Simulation summary

1. Mg₃Hf₂O₇ (Cmc2₁, #36): vdW-DF-C09 (remark: doubtful) directionally averaged hole effective mass (harmonic mean) 0.992 m_0
2. ScTlTe₂ (I4/mcm, #140): DFT (PBEsol) calculated direct band gap 0.939 eV
3. ordered ZnS₀.₅Se₀.₅ (P3m1, #156), under an applied pressure of 2 GPa: Stillinger-Weber (force field) volume per atom 20.9 Å³ per atom
4. ordered AlP₀.₅Sb₀.₅ (P3m1, #156): PBE+D4 calculated energy gap 0.26 eV
5. omeiite (OsAs₂), biaxial ε∥ = +0.5%, (010) plane: DFT (PBE) volume per atom 17.5 Å³ per atom [experimental value: unstrained OsAs2 (Pnnm): volume = 16.82 Å³/atom (diffraction)]
6. AuSbTeSe (R3m): DFT (r2SCAN) volume per atom 25.2 Å³ per atom
7. NaGa₄ (I4/mmm, #139), biaxial ε∥ = -2.4%, (001) plane: PBE+D3(BJ) DOS within ~0.2 eV of EF 0.192 states/eV per atom, strain energy 8.087 meV/atom, mean in-plane stress (negative in compression) -2.735 GPa
8. CuPt-ordered GaP₀.₅As₀.₅ (R3m, #160), +2.4% [0001] uniaxial strain, lateral dimensions fixed: hybrid DFT (HSE06) calculated direct band gap 1.379 eV [experimental value: GaP0.5As0.5 (alloy, F-43m): smallest direct gap = 2.04 eV (polycrystal, 1e+17 carriers per cm³, 300 K, electroreflectance)]
9. trigonal tellurium (P3₂21, #154), -0.8% strain applied along the [1-100] axis: SevenNet-l3i5 (machine-learned potential) volume per atom 35.3 Å³ per atom [experimental value: unstrained Te (P3221): volume = 33.77 Å³/atom (diffraction)]
10. MoSTe, free-standing 2D crystal: DFT (PBE) (remark: doubtful) E_vac − E_CBM 3.37 eV
11. α-Sn (Fd-3m): DFT (PBE) DOS within ~0.2 eV of EF 0.086 states/eV per atom, Hill-averaged shear modulus GH 20.27 GPa, VRH-averaged elastic modulus E 51.13 GPa, second-order elastic constant C11 54.85 GPa, second-order elastic constant C12 26.18 GPa, second-order elastic constant C44 25.56 GPa [experimental value: C11 = 69 GPa (gray tin, 300 K), C12 = 29.3 GPa (gray tin), C44 = 36.2 GPa (semiconducting form); Sn (I41/amd): shear modulus = 19 GPa (single crystal); Sn (body-centred tetragonal, I41/amd): Young's modulus = 55 GPa]
12. Lu₂Ge₂O₅ (P-3m1, #164), under an applied pressure of 4.5 GPa: DFT (PBE) (remark: doubtful) volume per atom 13.6 Å³ per atom
13. Sc₄IrCuAl₂ (R-3m, #166), (0001)-plane biaxial strain: +1%, cell clamped out of plane: DFT (PBEsol) DOS within ~0.2 eV of EF 0.615 states/eV per atom
14. YMg3Si2 (P6/mmm), at 0.5 GPa: DFT-LDA DOS within ~0.2 eV of EF 0.453 states/eV per atom
15. barium titanate (Amm2, #38), biaxial ε∥ = +1%, (010) plane: rigid-ion Morse (force field) (remark: doubtful) volume per atom 13.0 Å³ per atom [experimental value: unstrained BaTiO3 (Amm2): volume = 12.87 Å³/atom (diffraction)]
16. InGaAlN₃ (P3m1, #156): HSE06@PBE calculated direct band gap 1.861 eV
17. CrNbN₂ (P-6m2, #187), FM state: DFT (PBEsol) unit-cell edge length a 2.827 Å, unit-cell parameter c 5.407 Å, density 7.676 g/cm^3, average distance from each atom to its closest neighbor 2.090 Å
18. SnCuO₂ (P4mm, #99): r2SCAN+D3(BJ) volume per atom 16.0 Å³ per atom
19. CoNi2Mn (P2/m): SevenNet-l3i5 (machine-learned potential) lowest Γ-point phonon frequency excluding acoustic modes (imaginary reported as negative) 103.8 cm-1
20. ordered Hf₀.₅Zr₀.₅Se₀.₇₅S₁.₂₅, free-standing 2D crystal, both in-plane lattice constants changed by -1.5%: DFT (PBE) directionally averaged hole effective mass (harmonic mean) 0.202 m_0, strain energy 5.470 meV/atom, mean in-plane stress (σxx + σyy)/2 (negative in compression) -1.404 N/m
21. W3Ge2Si4 (C2/m), +4.5% shear strain between [001] and [010]: DFT (r2SCAN) DOS within ~0.2 eV of EF 0.111 states/eV per atom
22. InBGaAl₂N₅ (R3m, #160): optB88-vdW (remark: doubtful: it includes the strain energy of another functional's geometry) formation energy per atom -0.74 eV per atom
23. Al8BC5 (R-3m), -0.8% uniaxial strain along [0001]: DFT (PBEsol) unit-cell edge length a 3.371 Å, unit-cell parameter c 50.15 Å, density 2.894 g/cm^3, average distance from each atom to its closest neighbor 1.980 Å, shortest C–neighbor distance in the first coordination shell 1.915 Å, longest C bond length in the first coordination shell 2.182 Å
24. Ga₃Al₃As₅Sb (P3m1, #156): DFT-LDA second-order elastic constant C44 36.85 GPa, Poisson's ratio (Voigt–Reuss–Hill average) 0.256, empirical-model Hv 6.123 GPa, longitudinal wave velocity of the polycrystalline aggregate 5.130 km/s, transverse wave speed cT in a polycrystalline solid 2.940 km/s, Debye temperature from elastic constants 340.9 K